First-principles data

| compound | space group | system | method | remark | result | experiment |
|---|---|---|---|---|---|---|
| K2MnI3Cl3 | Fmm2 | - | PET-OMat-S (machine-learned potential) | doubtful: the cell and its end members may not have kept one structure | energy of mixing from K2MnCl6 and K2MnI6 in the Fm-3m structure 10.13 meV/atom | - |
| TaIrCo6 | P4/mmm | - | r2SCAN+rVV10 | - | density of states within about 0.4 eV of the Fermi level 0.850 states/eV per atom; spin polarisation near the Fermi level -53.17 %; largest spin moment on one atom 1.841 μB | - |
| MgCd2ZnSe4 | P-42m | neutral Cd interstitial, 32-atom cell | WC | - | computed gap between filled and empty levels 0.836 eV | - |
| alpha-SrSiO3 | C2/c | K substituting for Sr (site 2 of 2), 1 in 6 | SevenNet-0+D3(BJ) (machine-learned potential) | - | substitution energy 4.63 eV | - |
| YSc5Ni2Zn4 | C2/m | - | HSE06 hybrid DFT | - | formation energy -0.41 eV per atom | - |
| CoCr2 | I4/mmm | Mn on the Co site, 1 in 9 | DFT-LDA | - | density of states within about 0.4 eV of the Fermi level 1.040 states/eV per atom; largest spin moment on one atom 0.010 μB | - |
| InCr2Cl6(11-20) surface | P-31m | 6.2 Å film | HSE06 hybrid DFT | - | electron affinity 5.50 eV | - |
| Mo2Zr Laves phase | - | - | r2SCAN meta-GGA | - | lattice constant a 7.597 Å | a = 7.589 Å |
| Cu4CsS3 | P4/mmm | neutral Cu vacancy, 32-atom cell | r2SCAN meta-GGA | - | mean outward shift of the defect site's first shell of neighbours -0.002 Å; largest shift of a host atom 0.164 Å | - |
| AuLaBaTe3 | P2_1/m | neutral antisite Ba on the La sublattice, 24-atom cell | DFT (PBEsol) | - | mean outward shift of the defect site's first shell of neighbours 0.118 Å; largest shift of a host atom 0.305 Å | - |
| Al5InP6 | C222 | neutral interstitial Cu atom, 24-atom cell, from the pure elements | r2SCAN meta-GGA | - | formation energy 1.99 eV | - |
| Bi2ZnO6(10-11) surface | P-31m | 9.7 Å film | PBEsol+U | - | ionization energy 7.28 eV | - |
| Au2ScMg | Fm-3m | - | r2SCAN-L | doubtful: it includes the strain energy of another functional's geometry | formation energy -0.70 eV per atom | - |
| NbHfLaN3 | P2_1/m | neutral La vacancy, 24-atom cell | HSE06 hybrid DFT | - | density of states within about 0.4 eV of the Fermi level 0.281 states/eV per atom | - |
| GaNb2C | R-3m | - | r2SCAN+D3(BJ)-ATM | - | computed band gap 0.00 eV | - |
| orthorhombic NiYO3(100) surface | - | 5.5 Å film | r2SCAN meta-GGA | - | magnetic moment 0.20 μB per atom | - |
| RbLi2YCl6 | R-3 | neutral Y vacancy, 40-atom cell | r2SCAN+D3(BJ)-ATM | - | computed widest gap near the Fermi level 4.931 eV; computed gap between filled and empty levels 0.335 eV | - |
| Al2CuAg2 | Imm2 | - | EAM (force field) | doubtful: it relaxed to a cell whose proportions differ from the given one's by over 8% | volume 15.9 Å³ per atom | - |
| CsCd4P3 | P4/mmm | Sn substituting for P (4-fold site), 1 in 12 | HSE06 hybrid DFT | doubtful: the cells may be in different spin or electronic states, so their differences needn't come from the stated change | computed widest gap near the Fermi level 0.534 eV | - |
| Ga3Ba2Ge | P6/mmm | - | HSE06 hybrid DFT | - | density of states within about 0.4 eV of the Fermi level 0.355 states/eV per atom; highest zone-centre vibration of the computed cell 234.6 cm⁻¹; energy of mixing from BaGa2 and BaGe2 in the P6/mmm structure -72.42 meV/atom | - |
| Ru2MoHf3(110) surface | P4/mmm | 4.5 Å film | DFT (PBEsol) | - | surface energy 2.29 J/m² | - |
| RhPt4 | R-3m | (10-11) surface, 7.1 Å film | HSE06 hybrid DFT | doubtful: it includes the strain energy of another functional's geometry | surface energy 1.98 J/m² | - |
| GaCuY2 | Fm-3m | - | HSE06 hybrid DFT | - | computed band gap 0.00 eV | - |
| ordered Ba0.5Sr0.5LaF5 | I4/mmm | - | HSE06 hybrid DFT | - | computed band gap 7.91 eV | - |
| V2Se3 | C2/m | neutral V vacancy (7-fold site), 30-atom cell | rVV10 | - | density of states within about 0.4 eV of the Fermi level 0.643 states/eV per atom; spin polarisation near the Fermi level -0.41 %; net spin moment of the cell 0.252 μB; largest spin moment on one atom 0.455 μB | - |
| AlYGeO5 | Pbam | Mg on the Al site, 1 in 4 | HSE06 hybrid DFT | - | computed widest gap near the Fermi level 3.861 eV; computed gap between filled and empty levels 1.916 eV; net spin moment of the cell 1 μB; largest spin moment on one atom 0.446 μB | - |
| anatase HfO2(110) surface | - | 7.0 Å film | DFT (PBEsol) | - | surface energy 1.90 J/m² | - |
| In2ZnLa3 | P-3m1 | - | DFT (PBEsol) | - | density of states within about 0.4 eV of the Fermi level 0.891 states/eV per atom; shear modulus (Hill average) 19.71 GPa; Young's modulus (Hill average) 52.47 GPa; elastic constant C11 87.48 GPa; elastic constant C12 37.25 GPa; elastic constant C13 29.89 GPa | - |
| ZrPtSe2Te2 | P-3m1 | neutral H interstitial, 24-atom cell | HISS | - | density of states within about 0.4 eV of the Fermi level 0.162 states/eV per atom | - |
| NiSn3 | P63/m | (0001) surface, 4.0 Å film | DFT (PBEsol) | - | density of states within about 0.2 eV of the Fermi level 1.170 states/eV per atom | - |
| AlNb5(010) surface | Cmmm | 20.4 Å film | DFT (PBEsol) | - | surface energy 2.66 J/m² | - |
| Ta4AlGe | I422 | (100) surface, 12.5 Å film | PET-OMAD-S (machine-learned potential) | - | surface energy 2.74 J/m² | - |